formula & symmetry & case & method & remark & result & observed \\
\hline
WMo$_{3}$O$_{12}$ & - & two-dimensional (2D) nanosheet, uniaxial strain of +2% in the sheet plane, transverse to the shortest primitive vector & rev-vdW-DF2 & doubtful & work function Φ 8.2 eV & - \\
ZnSiO3 & C2/m & - & vdW-DF & - & conduction-band effective mass 0.37 m_e & - \\
rhombohedral Bi2SSeTe & #160 & +1% biaxial strain in the (0001) plane & SevenNet-l3i5+D3(BJ) (machine-learned potential) & - & energy relative to the unstrained structure 1.066 meV per atom; ⟨σ$_{∥}$⟩ (tension positive) 0.591 GPa & - \\
TaWMoN$_{3}$ & P3m1, no. 156 & - & GGA-PBEsol & - & density of states within about 0.2 eV of the Fermi energy 0.497 states/eV per atom & - \\
Nb$_{2}$Se$_{3}$Te & - & two-dimensional (2D) nanosheet, ε$_{biax}$ = +1% in plane & PW91 & - & calculated bandgap energy 0.0 eV & - \\
Ta$_{2}$AsP & Imm2, no. 44 & under biaxial strain of -2.25% in the (001) plane & PBE+SOC & - & density of states within about 0.2 eV of the Fermi energy 0.122 states/eV per atom & - \\
Ga3P2As & P3m1 & - & PET-OMAD-S (machine-learned potential) & - & bulk elastic modulus 73 GPa & - \\
Hf$_{2}$Zr$_{3}$C$_{5}$ & R$\bar{3}$m, no. 166 & under biaxial strain of +0.5% in the (10$\bar{1}$0) plane & GGA-PBE & - & density of states within about 0.2 eV of the Fermi energy 0.150 states/eV per atom; energy relative to the unstrained structure 0.984 meV per atom; ⟨σ$_{∥}$⟩ (tension positive) 2.514 GPa & - \\
HfZr$_{3}$S$_{8}$ & I$\bar{4}$2m, no. 121 & - & GFN1-xTB (tight binding) & - & volume 21 Å^3/atom & - \\
GeSiO$_{4}$ & Pmma, no. 51 & - & GGA-PBE & - & volume 19 Å^3/atom & - \\
Ge2CO2 & - & sheet, -1.5% biaxial strain in its plane & GGA-PBEsol & without LO-TO splitting & highest optical phonon frequency at Γ 845 cm^-1 & - \\
TaVSe$_{5}$ & I4mm, no. 107 & - & GGA-PBE & - & density of states within about 0.2 eV of the Fermi energy 0.638 states/eV per atom; degree of spin polarisation around E$_{F}$ 10.78 % & - \\
matlockite-type BiOI & - & under biaxial strain of +0.8% in the (001) plane & r²SCAN+D3(BJ) & - & volume 25 Å^3/atom & unstrained BiOI (P4/nmm): volume = 24.34 Å³/atom (295 K, diffraction) \\
VWC$_{2}$ & P$\bar{6}$m2, no. 187 & - & PET-MAD-S 1.6 (machine-learned potential) & without LO-TO splitting & highest optical phonon frequency at Γ 723 cm^-1 & - \\
B19 MoIr & Pmma & - & GGA-PBE & doubtful: it includes the strain energy of another functional's geometry & formation energy per atom -0.3 eV/atom & - \\
TaPbS2 & P63/mmc & - & PBE+SOC & doubtful & density of states within about 0.2 eV of the Fermi energy 0.372 states/eV per atom & - \\